First-principles data

Q: What does r²SCAN give for delta′-NNb [P6₃/mmc, #194]?
A: The shear modulus is 212 GPa and the Young's modulus E is 525 GPa.
Experimentally, NNb (hexagonal epsilon-NNb, P63/mmc) has a shear modulus of 200.5 GPa (ceramic, 300 K, ultrasonic interferometry). Experimentally, NNb (ε, hexagonal, P63/mmc) has a Young's modulus of 480 GPa.